Computed values

r²SCAN+rVV10 gives SrPd5Sn3 (Cmcm) a cell volume per atom of 20.9 Å^3/atom.

r²SCAN+rVV10 gives TlGeAsO6 (P-31c) a cell volume per atom of 11.0 Å^3/atom.

MS2 gives Zr3CuBe5 (P-62m) a cell volume per atom of 13.8 Å^3/atom.

r²SCAN+rVV10 gives Ge3MoTe3O2F16 (P1) a cell volume per atom of 15.5 Å^3/atom.

r²SCAN gives manganese tetraboride (P2_1/c) (nonmagnetic calculation) a cell volume per atom of 7.2 Å^3/atom. Measurements on MnB4 (C2/m) find a volume of 7.33 Å³/atom (diffraction).

r²SCAN+rVV10 predicts that As2O3 (Pccn) has a cell volume per atom of 15.1 Å^3/atom. Experiment gives As2O3 (P21/c) a volume of 16.56 Å³/atom (diffraction).

r²SCAN gives NiRhSb2 (Pnnm) a cell volume per atom of 18.3 Å^3/atom.

r²SCAN predicts that ZrCo2Si2 (I4/mmm) has a cell volume per atom of 13.3 Å^3/atom.

r²SCAN gives CsLa8Zn4Si3AsO9 (P21/m) a cell volume per atom of 19.8 Å^3/atom.

r²SCAN+rVV10 gives Tl3Si26 (R3m) a cell volume per atom of 21.3 Å^3/atom.

r²SCANh gives Ba12MoSn4P11 (P1) a cell volume per atom of 32.0 Å^3/atom.

HSE gives GeSiO4 (P3121) a cell volume per atom of 13.5 Å^3/atom.

r²SCAN+rVV10 predicts that C2O5F2 (P41212) has a cell volume per atom of 11.8 Å^3/atom.

r²SCAN gives CsZr2As3 (P-3m1) a cell volume per atom of 26.1 Å^3/atom.

r²SCAN gives Cu3Te2 (P2_1/m) a cell volume per atom of 19.9 Å^3/atom.

r²SCAN predicts that PdSi9 (R-3m) (nonmagnetic calculation) has a cell volume per atom of 19.6 Å^3/atom.